Simulation summary

crystal, space group, system, lab value, functional, remark, result
Sr4SnP, P4/mmm, "neutral P vacancy defect (VP), 24-atom cell, chemical potentials of the pure elements", -, DFT (PBEsol), -, formation energy 3.57 eV
InAl5P6, C222, "neutral Al vacancy defect (VAl) (site 2 of 3), supercell of 24 atoms", -, r2SCAN meta-GGA, "doubtful: the cell, or its vacuum, may be too small for this result", mean outward shift of the defect site's first shell of neighbours 0.380 Å; largest shift of a host atom 0.857 Å
Mn3N2, I4/mmm, -, "ordered moment 3.4 μB (for Mn, 11 K, neutron powder diffraction)", BEEF-vdW, not the ground state, density of states within about 0.4 eV of the Fermi level 0.708 states/eV per atom; spin polarisation near the Fermi level -26.41 %; largest spin moment on one atom 2.763 μB
Zr3RuRh2, P-3m1, "(10-10) surface, 11.9 Å film", -, r2SCAN+rVV10+SOC, doubtful: it includes the strain energy of another functional's geometry, surface energy 2.07 J/m2
PbSnSeTe, R-3m, "Br-on-Te substitution (BrTe) (next to 6 Sn), 1/8 substitution", -, r2SCAN meta-GGA, -, substitution energy -0.03 eV
K4PtP2, R-3m, "neutral P vacancy defect (VP), supercell of 28 atoms", -, r2SCAN meta-GGA, -, density of states within about 0.4 eV of the Fermi level 0.671 states/eV per atom
Mg2Pt6B, Fm-3m, -, -, DFT (PBEsol), -, theoretical band gap 0.00 eV
ZrNi2Si2, I4/mmm, "Ru-on-Si substitution (RuSi), 1/10 substitution", -, OFR2, -, density of states within about 0.4 eV of the Fermi level 0.612 states/eV per atom
ZrPd2Cu, I4/mmm, -, -, r2SCAN meta-GGA, -, theoretical band gap 0.00 eV
ordered Sc0.5In0.5N, P1, "Ti-on-Sc substitution (TiSc) (site 3 of 3), 1/6 substitution", -, SOGGA, -, substitution energy 0.84 eV
Sr2V2O7, C2/m, "(110) surface, 11.8 Å film", -, HSE06 hybrid DFT, -, mean distance to the nearest neighbour 1.822 Å; distance between the film's outermost nuclei 10.27 Å; shortest distance between two atoms 1.660 Å
ordered Sr0.7Ca0.3, P-1, -, -, r2SCAN+D3(BJ), -, volume 51.2 Å³/atom